DFT results

At the DFT (PBEsol) level, Sr2LaNbO6 (space group Pmm2, No. 25) (-3% biaxial strain in the (001) plane) shows a V/N of 16.7 Å3/atom.
At the LDA+U level, CaTaSbO6 (space group F-43m, No. 216) shows a computed smallest valence-to-conduction band gap at the same k-point of 3.398 eV.
According to PET-MAD-S 1.6 (machine-learned potential), ScTiCN (space group R3m, No. 160) has a G_VRH of 173.7 GPa, a polycrystalline Young's modulus (Hill) of 412.6 GPa, an elastic tensor component C11 of 448.9 GPa, an elastic tensor component C12 of 107.1 GPa, an elastic tensor component C13 of 99.38 GPa and an elastic tensor component C33 of 472.2 GPa.
At the DFT (PBEsol) level, MgVAsO6 (space group Cm, No. 8) (+0.75% uniaxial strain along [001]) shows an elastic strain energy of 0.118 meV/atom and a tension-positive uniaxial stress of 0.667 GPa.
At the DFT (PBEsol) level, Nb2CS MAX phase (space group P63/mmc, No. 194) shows a density of 7.155 g/cm^3, a ⟨dNN⟩ of 2.289 Å, a unit-cell edge length a of 3.264 Å, a c of 11.57 Å and a mean bond length between the Nb site and its 3 nearest neighbours of 2.188 Å. In experiments on it, a = 3.279, c = 11.49 Å (293 K, powder XRD).
According to WC, Al3AsSb2 (space group P-4m2, No. 115) has a computed smallest valence-to-conduction band gap at the same k-point of 0.675 eV.
At the DFT (PBEsol) level, Cu3In2ScO6 (space group P-3m1, No. 164) shows a G_VRH of 39.82 GPa, a polycrystalline Young's modulus (Hill) of 109.0 GPa, an elastic tensor component C11 of 189.2 GPa, an elastic tensor component C12 of 75.76 GPa and an elastic tensor component C13 of 109.0 GPa.
According to DFT (r2SCAN), PtOS (space group P3m1, No. 156) has a computed band gap of 0.77 eV.